SnKSb (space group P6<sub>3</sub>mc, No. 186) by r2SCAN (remark: without LO-TO splitting) → highest optical phonon frequency at Γ 178 cm^-1
Al<sub>5</sub>TaTi<sub>2</sub> (space group Pmm2, No. 25) by PET-OMAD-S (machine-learned potential) (remark: without LO-TO splitting) → highest optical phonon frequency at Γ 353 cm^-1
GeZrO<sub>4</sub> (space group Cmmm, No. 65) by rigid-ion Morse (force field) (remark: without LO-TO splitting) → highest optical phonon frequency at Γ 956 cm^-1; vs measured: GeZrO4 (I41/a): highest zone-centre phonon 802 cm⁻¹ (powder, Raman spectroscopy)
Bi<sub>2</sub>SnTe<sub>4</sub>, 2D slab by PET-MAD-S 1.6 (machine-learned potential) (remark: without LO-TO splitting) → highest optical phonon frequency at Γ 143 cm^-1
TaTi<sub>2</sub>HfO<sub>8</sub> (space group Pmmm, No. 47) by SevenNet-l3i5 (machine-learned potential) (remark: without LO-TO splitting) → highest optical phonon frequency at Γ 766 cm^-1
FeMnSc<sub>2</sub>O<sub>6</sub> (space group Fm-3m, No. 225) by PET-OMat-S (machine-learned potential) (remark: without LO-TO splitting) → highest optical phonon frequency at Γ 796 cm^-1
AlIn<sub>2</sub>P<sub>2</sub>Sb (space group I-4m2, No. 119), biaxial ε<sub>∥</sub> = +0.75%, (001) plane by PBE (remark: without LO-TO splitting) → highest optical phonon frequency at Γ 358 cm^-1
InSc<sub>2</sub>Y<sub>3</sub>Sb<sub>6</sub> (space group P3m1, No. 156) by PET-OMAD-S (machine-learned potential) (remark: without LO-TO splitting) → highest optical phonon frequency at Γ 224 cm^-1
MoGeSi (space group I4mm, No. 107) by PET-OMat-S (machine-learned potential) (remark: without LO-TO splitting) → highest optical phonon frequency at Γ 336 cm^-1
ordered Hf<sub>0.5</sub>Ti<sub>0.5</sub>S<sub>2</sub> (space group P-3m1, No. 164), uniaxial strain ∥ [0001]: +1.2% by r2SCAN+rVV10 (remark: without LO-TO splitting) → highest optical phonon frequency at Γ 367 cm^-1
wurtzite GaN (space group P63mc), -2.4% uniaxial strain along [1-100] by PBEsol (remark: without LO-TO splitting) → highest optical phonon frequency at Γ 684 cm^-1; vs measured: unstrained GaN (P63mc): highest zone-centre phonon 692 cm⁻¹ (300 K, inelastic x-ray scattering)
ScLaO<sub>3</sub> (space group P3m1, No. 156) by MACE-MPA-0 (machine-learned potential) (remark: without LO-TO splitting) → highest optical phonon frequency at Γ 560 cm^-1
InAg3O2 (space group Pmma) by MACE-MPA-0 (machine-learned potential) (remark: without LO-TO splitting) → highest optical phonon frequency at Γ 456 cm^-1
Pb2SSe (space group R-3m), +1.5% biaxial strain in the (0001) plane, other dimensions held by PBEsol (remark: without LO-TO splitting) → highest optical phonon frequency at Γ 181 cm^-1
In<sub>3</sub>PAsSb (space group Cm, No. 8) by SevenNet-0 (machine-learned potential) (remark: without LO-TO splitting) → highest optical phonon frequency at Γ 276 cm^-1
hcp Ni (space group P6<sub>3</sub>/mmc, No. 194), uniaxial strain ∥ [1-100]: +1.6% by PBEsol (remark: without LO-TO splitting) → highest optical phonon frequency at Γ 305 cm^-1